Simulation summary

Ba<sub>3</sub>Mn<sub>4</sub>Pt<sub>4</sub> (Cmcm) / PBE / average volume per atom 24 Å³ per atom
rock-salt InSe (Fm-3m) / MACE-MPA-0 (machine-learned potential) / average volume per atom 26 Å³ per atom
cubic barium metatitanate (Pm-3m), -3.6% uniaxial deformation along [110] / PET-OMat-S (machine-learned potential) / average volume per atom 13 Å³ per atom; vs measured: unstrained BaTiO3 (Pm-3m): volume = 12.86 Å³/atom (diffraction)
HgSe<sub>2</sub>Te<sub>2</sub>Zn<sub>3</sub> (P3m1), biaxially strained by -3% in the (0001) plane / PBE / lattice strain Δd/d<sub>0</sub> of the (0001) planes 1.940 %